DFT results

At the WC level, Co$_3$Cu (space group P$\bar{6}$m2) shows a magnetic moment per atom of 1.17 μB/atom.
At the GGA-PBEsol level, AgTlO$_2$ (space group R$\bar{3}$m) (+3.6% biaxial strain in the (11-20) plane) shows a density of electronic states g(E) within roughly 0.2 eV on either side of the Fermi level of 0.225 states/eV per atom, a ⟨v$_F$⟩ of 2.494 10⁵ m/s, a strain energy E$_s$ of 22.30 meV atom⁻¹ and an average in-plane stress (tensile positive) of 6.261 GPa.
At the GGA-PBEsol level, ordered GaAs$_{0.4}$Sb$_{0.6}$ (space group R3m) (-0.75% biaxial strain in the (0001) plane) shows a cell volume per atom of 25.9 Å³/atom.
In the lab, unstrained CdSiP2 (chalcopyrite, I-42d) shows a density of 4 g/cm³. In the lab, unstrained CdSiP2 (tetragonal, I-42d) shows a = 5.678, c = 10.423 Å. According to HSE, CdSiP$_2$ (cadmium silicon phosphide) (space group I$\bar{4}$2d) (-0.75% biaxial strain in the (001) plane) has a unit cell dimension a of 5.651 Å, a lattice constant c of 10.58 Å, a crystallographic density D$_x$ of 3.981 g/cc, a mean nearest-neighbour (NN) spacing of 2.329 Å, a distance from cadmium to the closest atom in its first coordination shell of 2.558 Å and a maximum first-shell bond length around cadmium of 2.558 Å.
At the r²SCAN level, In2SnGeGa2S6 (space group Amm2) shows a density of electronic states g(E) within roughly 0.4 eV on either side of the Fermi level of 0.333 states/eV per atom.
According to HSE06+D3, NbSeSH (space group R3m) has a cell volume per atom of 15.6 Å³/atom.
According to r²SCAN, YPd$_2$Sn$_2$ (space group P4/nmm) has a lowest q = 0 optical phonon frequency ν$_{opt}$ (minus sign if imaginary) of 31.12 cm-1.
At the r²SCAN level, Sn7C7Si2 (space group P3m1) shows a ΔH$_f$ of 1.04 eV atom⁻¹.
At the TM level, Zr3O (space group P6322) (at 10 GPa) shows a density of electronic states g(E) within roughly 0.2 eV on either side of the Fermi level of 0.620 states/eV per atom.
As measured, unstrained HgS (hexagonal, P3121) has a band gap of 2.0 eV (300 K). At the r²SCAN+D3(BJ) level, cinnabar (mercury sulfide) (space group P3$_2$21) (+1.5% biaxial strain in the (11-20) plane, other dimensions held) (remark: doubtful: two programs disagree under rev-vdW-DF2) shows a calculated bandgap of 1.77 eV.
According to WC, LaPd$_4$Al$_3$ (space group C2/m) (+2% biaxial strain in the (0001) plane) has a density of electronic states g(E) within roughly 0.2 eV on either side of the Fermi level of 0.511 states/eV per atom.
At the rev-vdW-DF2 level, ordered Hf$_{0.5}$Ti$_{0.5}$Se$_2$ (space group C2/m) shows a density of electronic states g(E) within roughly 0.2 eV on either side of the Fermi level of 0.221 states/eV per atom.
At the r²SCAN-L level, SnPtS3Te (space group P3m1) (remark: doubtful: it includes the strain energy of another functional's geometry) shows a ΔH$_f$ of -0.28 eV atom⁻¹.
According to rMGGAC, Ba2MnNbO6 (space group Fm-3m) (spins alternating (001) planes) has a magnetic moment per atom of 0.00 μB/atom.
According to r²SCAN+rVV10, SnMoSSe3 (space group Pm) has a ΔH$_f$ of -0.44 eV atom⁻¹.
According to PBEsol+DMFT, ε-tricobalt nitride has a maximum dynamically screened moment of a d shell in the paramagnetic state of 0.517 μB, a largest instantaneous d-electron local moment of 1.553 μB and an effective mass enhancement of 2.054.
According to LAK, Ti$_3$Re$_8$Al (space group P3m1) has a density of electronic states g(E) within roughly 0.4 eV on either side of the Fermi level of 0.705 states/eV per atom.
At the HSE level, Pb$_6$CdSnSe$_8$ (space group P2/m) (-1.5% uniaxial strain along [100]) shows a calculated direct band gap of 0.450 eV, a strain energy E$_s$ of 1.152 meV atom⁻¹ and an applied uniaxial stress (σ > 0 for tension) of -0.838 GPa.
At the r²SCAN-L level, CoCuO4 (space group Cmmm) (on the lattice of IrCuO4) shows a density of electronic states g(E) within roughly 0.2 eV on either side of the Fermi level of 0.590 states/eV per atom, a degree of spin polarisation around E$_F$ of -42.10 % and a highest spin magnetic moment among all atomic sites of 0.883 μB.
At the PBEsol+DMFT level, TiV$_3$S$_2$Se$_4$Te$_2$ (space group P3m1) shows a maximum dynamically screened moment of a d shell in the paramagnetic state of 0.620 μB, a largest instantaneous d-electron local moment of 1.887 μB and an effective mass enhancement of 1.590.
According to GGA-PBEsol, BaBiO3 (space group P-1) has a ΔH$_f$ of -1.94 eV atom⁻¹.
At the GGA-PBEsol level, CaLaAuGa (space group P4$_2$/mmc) (remark: doubtful) shows a relative energy E$_{rel}$ (reference: F$\bar{4}$3m ordering) of 23.69 meV atom⁻¹.
At the DFT-LDA level, K$_2$HgSnS$_2$Te$_2$ (space group Fmm2) shows a density of electronic states g(E) within roughly 0.2 eV on either side of the Fermi level of 0.127 states/eV per atom.
Experiment gives Ti2AlC (P63/mmc) a band gap of 0 eV (MAX phase, a metal, no gap). At the vdW-DF-C09 level, Ti$_2$AlC MAX phase shows a calculated bandgap of 0.00 eV.
At the mTASK level, Bi2Ge2O7 (space group C2/m) shows a strong-absorption onset (α = 10 μm⁻¹) of 4.971 eV, an optical reflectivity at a wavelength of 589 nm of 10.39 %, an optical constant n at 589 nm of 1.952, a k (589 nm) of 0.000, an optical constant n at 193 nm of 2.462 and a k (193 nm) of 0.727.
At the r²SCAN+D3(BJ) level, ordered Hf$_{0.8}$Ti$_{0.2}$S$_{0.2}$Se$_{1.8}$ (space group Cm) (remark: doubtful) shows an average electron effective mass of 0.78 m_0.
At the vdW-DF-C09 level, SrPt$_2$Zn$_3$ (space group C2/m) (remark: doubtful: it includes the strain energy of another functional's geometry) shows a ΔH$_f$ of -0.54 eV atom⁻¹.
In the lab, unstrained Al4SiC4 (hexagonal wurtzite-type Al4SiC4, P63mc) shows a band gap of 2.5 eV (phase modulated spectroscopic ellipsometry). According to HSE, hexagonal Al$_4$SiC$_4$ (+2% uniaxial strain along [0001]) has a calculated bandgap of 1.90 eV.
In experiments on Sr2IrO4 (single-layer Ruddlesden-Popper, tetragonal, I41/acd), the ordered moment is 0.29 μB (for Ir, neutron powder diffraction). At the GGA-PBEsol level, Sr2IrO4 (space group P4/mmm) shows a highest spin magnetic moment among all atomic sites of 1.504 μB.
According to GGA-PBEsol, Ni$_3$Au$_8$ (space group C2/m) (remark: doubtful: the average over energy may be far from the value at the Fermi level itself, and can even change the other way) has a density of electronic states g(E) within roughly 0.4 eV on either side of the Fermi level of 0.904 states/eV per atom.
At the TASK level, Nb$_2$SbO$_7$F (space group Cmmm) (-3% biaxial strain in the (001) plane) shows a calculated bandgap of 2.81 eV.
At the HSE level, KTaF$_6$ (potassium hexafluorotantalate) (space group R$\bar{3}$m) shows a calculated bandgap of 8.49 eV.